DFT results

ZnAl2 in #164 (-3% equibiaxial strain in (0001)) was studied in DFT (PBEsol), where its density of states within about 0.2 eV of the Fermi energy equals 0.354 states/eV per atom, its average Fermi velocity equals 12.42 10⁵ m/s, its strain energy per atom equals 19.82 meV/atom and its half-trace of the in-plane stress tensor (compression negative) equals -6.084 GPa.

Within WC, manganese diboride in #191 (lattice fixed to that of TiB2) is found to have a density of states within about 0.2 eV of the Fermi energy of 0.546 states/eV per atom, an average Fermi velocity of 3.295 10⁵ m/s, a spin polarization near the Fermi level of 10.76 % and a largest atomic spin magnetic moment of 2.221 Bohr magnetons. When unstrained MnB2 (P6/mmm) is measured, the ordered moment is 2.6 μB (powder, for Mn, neutron diffraction).

ordered Ge0.5SiSn0.5C in #44 was studied in DFT (PBE), where its density of states within about 0.2 eV of the Fermi energy equals 0.238 states/eV per atom.

Within r2SCAN meta-GGA, rock-salt TiN in Fm-3m (+1.5% uniaxial strain along [111], other dimensions held) is found to have a density of states within about 0.2 eV of the Fermi energy of 0.422 states/eV per atom and an average Fermi velocity of 7.087 10⁵ m/s.

Within DFT (PBEsol), Fe3Pd in C2/m is found to have a density of states within about 0.2 eV of the Fermi energy of 0.967 states/eV per atom, a spin polarization near the Fermi level of -66.82 % and a largest atomic spin magnetic moment of 2.659 Bohr magnetons.

Within DFT (PBE), Sr2CuWO6 in I4/m (-1.5% uniaxial strain along [100]) (remark: doubtful) is found to have a density of states within about 0.2 eV of the Fermi energy of 0.099 states/eV per atom and a spin polarization near the Fermi level of 18.34 %.

Within r2SCAN meta-GGA, InBi in P63mc (remark: doubtful) is found to have a density of states within about 0.2 eV of the Fermi energy of 0.042 states/eV per atom.

Within PBE+D3(BJ), MoReSe4 in #8 (lattice fixed to that of MoReTe4) is found to have a density of states within about 0.2 eV of the Fermi energy of 0.489 states/eV per atom, a spin polarization near the Fermi level of -2.30 % and a largest atomic spin magnetic moment of 0.188 Bohr magnetons.

Within r2SCAN meta-GGA, ordered Sn0.625Ge0.375 in #8 (50% unlike-species pairs, Cm ordering) is found to have a density of states within about 0.2 eV of the Fermi energy of 0.048 states/eV per atom and a relative energy vs. the Cm ordering with 75% heteroatomic pairs of 19.21 meV/atom.

RuFe in #221 was studied in DFT-LDA, where its density of states within about 0.2 eV of the Fermi energy equals 1.393 states/eV per atom, its average Fermi velocity equals 3.860 10⁵ m/s, its spin polarization near the Fermi level equals -26.28 % and its largest atomic spin magnetic moment equals 2.365 Bohr magnetons.

PbBiGaTe4 in I-4m2 (on the lattice of PbBiSbTe4) was studied in r2SCAN meta-GGA (remark: doubtful), where its density of states within about 0.2 eV of the Fermi energy equals 0.354 states/eV per atom.

Zr3STe5 in P3m1 (-3% biaxial strain in the (0001) plane) was studied in DFT-LDA, where its density of states within about 0.2 eV of the Fermi energy equals 0.368 states/eV per atom.